formula & space group & system & theory & remark & volume [Å³ per atom] & experimental value \\
\hline
Al$_3$In$_3$NP$_5$ & P3m1 & +1.5% uniaxial strain along [1-100] & r2SCANh & - & 21.3 & - \\
AgInGa4S4Se4 & P-42m & - & r2SCAN+D4 & - & 23.7 & - \\
Ga$_3$Sc$_2$La & P4/mmm & - & HISS & - & 21.2 & - \\
Cu$_3$Co$_6$NbTa$_2$ & Immm & - & r²SCAN & - & 12.1 & - \\
GeSi$_5$C$_5$Sn & P3m1 & at 10 GPa & PBEsol & - & 11.9 & - \\
SnPbSSe & Cm & - & r²SCAN & - & 27.8 & - \\
Lu5TlWO12 & P1 & - & PET-OMAD-S (machine-learned potential) & - & 13.0 & - \\
Y6AlGaSe4 & C2/m & - & PET-OMAD-S (machine-learned potential) & - & 23.9 & - \\
W$_{10}$AlNb & P-1 & - & r²SCAN & - & 15.9 & - \\
NiNbAs & P-62m & - & r²SCAN & - & 14.2 & - \\
AlMg$_2$ & P6$_3$/mmc & - & PBEsol+D3 & - & 19.5 & - \\
δ′-NbN & P63/mmc & +0.75% uniaxial strain along [1-100] & HSE06 & - & 10.5 & unstrained NbN (P63/mmc): volume = 10.55 Å³/atom (diffraction) \\
Ir$_2$VNb & P4/mmm & - & SCAN & - & 14.4 & - \\
InSc$_2$Mg & Pmmm & - & HSE06 & - & 22.7 & - \\
InAg$_3$ & I4/mmm & - & PBEsol & - & 17.7 & InAg3 (Pm-3m): volume = 17.79 Å³/atom (diffraction) \\
PbSnAu$_2$Ag$_2$O$_4$ & C2 & -0.5% biaxial strain in the (001) plane & r²SCAN & - & 17.3 & - \\
CdMg2SeTe2 & I-4m2 & - & r²SCAN & - & 31.6 & - \\
Mg4SnTe5 & Immm & - & r²SCAN & - & 27.7 & - \\
3R-NbSe$_2$ & R3m & -0.5% uniaxial strain along [11-20] & r2SCAN+D3(BJ) & - & 22.0 & unstrained NbSe2 (R3m): volume = 21.62 Å³/atom (diffraction) \\
Ga$_3$InSbAs$_3$ & Pm & - & MACE-MPA-0 (machine-learned potential) & - & 26.8 & - \\
Cu$_3$KSe$_2$ & P-3m1 & - & r²SCAN & doubtful: two programs disagree under PBEsol & 25.4 & - \\
SnGe$_2$ & I4$_1$/amd & - & r²SCAN & - & 26.8 & - \\
ZnCdSeTe & R3m & - & PBEsol & - & 28.0 & - \\
GaIr$_3$Y$_2$ & R-3m & - & r²SCAN & - & 17.8 & - \\
SnGeSe4 & P-42c & - & PBEsol & - & 28.2 & - \\
BAl6N6As & R3m & - & r²SCAN & - & 11.6 & - \\
Al4CO4 & Cmc21 & +2% uniaxial strain along [010] & PBEsol & - & 12.6 & unstrained Al4CO4 (Cmc21): volume = 12.46 Å³/atom (diffraction) \\
GaAl$_2$Sc$_3$N$_6$ & P3m1 & - & r²SCAN & - & 12.5 & - \\
Cu2CoIrS4 & No. 6 & - & LDA+U & - & 16.4 & - \\
GaAl$_2$BaSi & I4mm & - & PET-MAD-S 1.6 (machine-learned potential) & - & 21.8 & - \\
Ti$_3$Ta$_2$C$_2$N$_3$ & P-6m2 & - & vdW-DF-cx & - & 10.4 & - \\
Ta6GaSb & Pm-3 & - & mBEEF & - & 17.2 & - \\